formula; symmetry; system; functional; remark; result; experimental value
tetragonal CaLa2InN; #123; constrained to the SrLa2InN lattice; r2SCAN+SOC; -; calculated bandgap energy 0.00 eV; -
beta-Be3N2; -; (0001) in-plane biaxial strain of +1.2%; DFT-r2SCAN; -; "E(ε) − E(0) 3.558 meV atom⁻¹; mean biaxial stress (tension positive) 6.835 GPa"; -
tetragonal WRu3Al2; #123; -; PET-OMat-S (machine-learned potential); -; softest optical mode frequency at q = 0 (negative if unstable) 103.0 cm⁻¹; -
trigonal Ca2Au2AsP; #156; strained +1.8% in shear between [0001] and [11-20]; DFT-r2SCAN; "doubtful; without LO-TO splitting"; highest Γ-point phonon frequency 223 cm⁻¹; -
tetragonal Y4Ir3Pd; #123; -; DFT-PBEsol; -; cell volume per atom 19.7 Å^3/atom; -
tetragonal Ga4GeSb2Te; #121; -; MACE-MPA-0 (machine-learned potential); -; cell volume per atom 28.6 Å^3/atom; -
monoclinic Sr2Zn2In2GaPb3; #5; -; DFT-HSE06; -; calculated bandgap energy 0.00 eV; -
La3Ti3Al2C2; Fmmm; -; OFR2; -; mean density of states in a window of roughly ±0.4 eV centred on EF 0.880 states/eV per atom; -
orthorhombic SrCoIn2; #63; -; DFT-PBEsol; -; ΔHf -0.18 eV/atom; -
trigonal KNaTeBr6; #149; +0.5% axial strain in the [11-20] direction; DFT-PBEsol; -; "mean electronic dielectric constant ε∞ 3.538; long-wavelength index of refraction (isotropic average) 1.881"; -
trigonal AgSnGaF6; #143; under biaxial strain of +3% in the (0001) plane, other dimensions fixed; PBEsol+D3(BJ); doubtful: this method may have relaxed the cell to another structure than the given one; "E(ε) − E(0) 9.478 meV atom⁻¹; mean biaxial stress (tension positive) 3.283 GPa"; -
AgNi; Pm-3m; -; EAM (force field); -; cell volume per atom 14.5 Å^3/atom; -
monoclinic Sc2InAl2N5; #12; (001) in-plane biaxial strain of +1%; DFT-PBEsol; -; calculated lowest direct bandgap 1.926 eV; -
cubic TiTa2Mo; #225; constrained to the TiV2Mo lattice; DFT-PBEsol; -; bulk resistivity at room temperature 10.8 micro-ohm cm; -
Mg5TeSe4; Immm; -; optB86b-vdW; -; calculated bandgap energy 0.96 eV; -
Cd2Hg2S3Se; Amm2; -; DFT-PBEsol; -; ΔHf -0.40 eV/atom; -
trigonal CdBe5S4Te2; #156; -; PBEsol+SOC; -; calculated lowest direct bandgap 0.914 eV; -
monoclinic CoPS4; #12; -; r2SCAN+rVV10; -; ΔHf -0.47 eV/atom; -
trigonal PbCd3S2Te2; #156; constrained to the HgCd3S2Te2 lattice; DFT-r2SCAN; -; calculated lowest direct bandgap 1.057 eV; -
Ni2SiO4; Fd-3m; -; AM05+SOC; -; calculated bandgap energy 0.56 eV; -
RbNa2OCl; P4/mbm; -; DFT (LDA); -; ΔHf -1.58 eV/atom; -
rutile GeO2; #136; -2% axial strain in the [110] direction; DFT-PBEsol; -; calculated bandgap energy 1.67 eV; unstrained GeO2 (rutile, P42/mnm): band gap 4.68 eV (10 K, optical absorption)
cubic YInF6; #225; -; DFT (LDA); -; cell volume per atom 18.3 Å^3/atom; -
tetragonal HfTiCu; #107; -; DFT-r2SCAN; -; bulk resistivity at room temperature 33.8 micro-ohm cm; -